First-principles data

cubic Al₂YLuO₆ (Fm-3m, no. 225)
functional: rev-vdW-DF2
average volume per atom: 10.0 Å³/atom

HfZr3O8 (P-4m2), -0.8% uniaxial strain along [001]
functional: GGA-PBE
average volume per atom: 11.3 Å³/atom

TiNbSi2 (Immm), -0.5% biaxial strain in the (001) plane
functional: GGA-PBE
average volume per atom: 15.3 Å³/atom

L12 Ni₃Fe (Pm-3m, no. 221)
functional: revPBE
average volume per atom: 11.4 Å³/atom
experimental value: volume 11.14 Å³/atom (diffraction)